* PdPt3S4 (space group Fmmm): r2SCAN+rVV10 V/N 18.5 Å^3/atom
* cadmium monoantimonide (CdSb) (space group Pbca): DFT-r2SCAN V/N 29.4 Å^3/atom [expt.: volume = 28.46 Å³/atom (diffraction)]
* ScAlBr6 (space group R-3): DFT-PBE V/N 28.1 Å^3/atom
* CsCl-type LiHg: DFT-r2SCAN V/N 17.8 Å^3/atom [expt.: volume = 17.76 Å³/atom (diffraction)]